Computed values

According to r2SCAN+rVV10, Li2CuAs (P63/mmc) has a volumetric mass density of 4.33 g/cm³, an E_hull (compound itself excluded from the hull) of -7 meV/atom, a cohesive energy of the solid of 3.18 eV atom⁻¹ and an electronic DOS g(EF) of 0.08 per eV per atom. According to DFT (PBEsol), Li2TbAl (Fm-3m) (temperature: 300) has an undoped Seebeck coefficient at 300 K on which both scattering models agree of -10 μV K⁻¹. At the phonons alone in PBEsol, at 300 K level, KSc3Bi2Te2 (R-3m) shows an electron MFP at 300 K of 13.5 nm. According to DFT (r2SCAN), orthorhombic dilithium hydrogen phosphate (Li2HPO4) (Pnma, No. 62) has an ε∞ of 2.33, a min. optical phonon freq. (Γ point) of 85 cm⁻¹ and a frequency of the highest optical mode at the Γ point (LO–TO splitting included) of 3463 cm⁻¹. According to DFT (r2SCAN), hexagonal NiNa2P (P63/mmc, No. 194) has an atomic volume of 23.8 Å³ per atom. At the DFT (PBEsol) level, cubic NbZn3N4 (P-43m, No. 215) shows a mean linear thermal expansion coefficient at 300 K (full QHA, PBEsol) of 4.7 10⁻⁶/K and a fraction of the positive thermal expansion canceled by negative-Grüneisen modes at 300 K (PBEsol) of 22 %. According to DFT (PBEsol), cubic RhBaH3 (Pm-3m, No. 221) has a ΔEf of -0.52 eV atom⁻¹. According to DFT (r2SCAN), tetragonal NbZrGe (I4/mmm, No. 139) has a ρph(300 K) along the most conductive axis of 15.32 uOhm cm, a resistivity anisotropy ρ_max/ρ_min of 1.82, a phonon-limited resistivity at 77 K from the Ziman formula (r2SCAN) of 2.33 uOhm cm, a r2SCAN phonon-limited TCR at 300 K of 0.37 % per K, a Drude relaxation time at 300 K (r2SCAN) of 13.5 fs and a Drude plasma frequency calculated with r2SCAN of 4.49 eV. Experimentally, Nb2SnC (P63/mmc) has a linear thermal expansion coefficient of 7.8 10⁻⁶/K (211 MAX phase, polycrystal, dilatometry). According to PBEsol, quasi-harmonic to first order, niobium tin carbide MAX phase has an αL (directional mean, 300 K, PBEsol) of 6.9 10⁻⁶/K, an average linear thermal expansion coefficient from 300 to 1000 K calculated with PBEsol of 7.6 10⁻⁶/K and an average Grüneisen parameter at 300 K (PBEsol) of 1.60. At the r2SCAN+rVV10 level, rhombohedral SrB2H6 (R3m, No. 160) shows a dS/dΩ of the strongest Raman line within 1500–3000 cm⁻¹ of 402.4 10⁻⁹ per cm and steradian. At the hybrid DFT (HSE06) level, orthorhombic CsBe4B3O9 (Pnma, No. 62) shows a calculated VBM–CBM gap of 7.23 eV. At the r2SCAN+D4 level, monoclinic CdBi2O4 (C2/m, No. 12) shows a net magnetic moment μ of 0.00 Bohr magnetons per atom. As measured, Sb2O3 (Pccn) has a highest zone-centre phonon of 683 cm⁻¹ (by Raman scattering). At the r2SCAN+rVV10 level, Sb2O3 (P42/nmc) (remark: without LO-TO splitting) shows a highest Γ-point phonon frequency of 734 cm⁻¹. Experiment gives SnNa (I41/acd) a volume of 29.85 Å³/atom (295 K, diffraction). At the DFT (PBEsol) level, tetragonal SnNa (P4/mmm, No. 123) shows an atomic volume of 25.3 Å³ per atom. According to hybrid DFT (HSE06), vacancy-ordered double perovskite cesium hexabromopalladate(IV) has a calculated smallest direct gap of 1.53 eV. According to DFT (r2SCAN), tetragonal YLiSb2 (P4/nmm, No. 129) has a ΔEf of -0.93 eV atom⁻¹. At the DFT (r2SCAN) level, trigonal Ga8S9 (P-3m1, No. 164) shows a calculated VBM–CBM gap of 0.89 eV. According to hybrid DFT (HSE06), monoclinic LiWO3(OH)·H2O (P21, No. 4) has a calculated VBM–CBM gap of 3.79 eV. At the isotropic Eliashberg theory in PBEsol level, orthorhombic Zn2Y (Imma, No. 74) shows a superconducting transition temperature from isotropic Eliashberg theory of 0.5 K. As measured, PbClF (P4/nmm) has an optical gap of 4.59 eV (single crystal, transmission edge). At the hybrid DFT (HSE06) level, hexagonal lead chlorofluoride (PbClF) (P-62m, No. 189) shows a calculated VBM–CBM gap of 4.30 eV. According to DFT (r2SCAN), tetragonal Pt3LaSi (P4mm, No. 99) has an atomic volume of 18.7 Å³ per atom. According to DD-r2SCANH with spin-orbit coupling, CuPN2 (I-42d) has a calculated VBM–CBM gap of 3.53 eV. According to r2SCAN+rVV10, without spin-orbit coupling, averaged at 300 K, hexagonal BeLiSb (P63mc, No. 186) has a ⟨mh*⟩ of 0.23 m₀. At the r2SCAN+rVV10 level, hexagonal AgCaP (P63/mmc, No. 194) shows a maximum eigenvalue of the hole effective-mass tensor of 0.776 m₀, a splitting between the top two valence bands at the VBM of 0.00 eV and a limited electron density-of-states effective mass of 1.62 m₀. According to DFT (r2SCAN), orthorhombic Sc2GeB2 (Cmmm, No. 65) has an atomic volume of 13.2 Å³ per atom. At the hybrid DFT (HSE06) level, orthorhombic KPt3C7N7 (C2221, No. 20) shows a calculated smallest direct gap of 2.41 eV and a calculated E_gap with SO coupling of 2.13 eV. At the r2SCAN+rVV10 level, monoclinic LuCBr (C2/m, No. 12) shows a width of the transparency window above the lowest plasmon of 0.33 eV, a width of the energy window where the principal components of Re ε differ in sign of 2.24 eV, a CIE 1976 a,b chroma of 28, a CIE 1976 lightness (L*) of 64, a redness (a*) of -6 and a colour coordinate b* of 27. According to DFT (r2SCAN), orthorhombic Ti2PbCaO6 (Cmc21, No. 36) has a calculated smallest direct gap of 2.28 eV. According to r2SCAN+rVV10, tetragonal PbSr2Se3 (I4/mmm, No. 139) has a calculated smallest direct gap of 1.56 eV. According to DFT (r2SCAN), orthorhombic AlBe3LiS5 (Pna21, No. 33) has a ΔEf of -1.28 eV atom⁻¹. According to DFT (r2SCAN), Cu2WSe4 (I-42m) has a maximum eigenvalue of the hole effective-mass tensor of 4.39 m₀, a splitting between the top two valence bands at the VBM of 0.01 eV, a minimum interband spacing to the next-higher band over near-edge electron states of 0.00 eV, a minimum energy spacing between the highest and second-highest valence bands near the band edge of 0.00 eV and a r²SCAN mean in-plane hole mass of 0.80 m₀. At the DD-r2SCANH with spin-orbit coupling level, Sr3Nb6Si4O26 (P31m) shows a smallest vertical gap relative to the band gap Eg, both from DD-r2SCANH of 0.00 eV.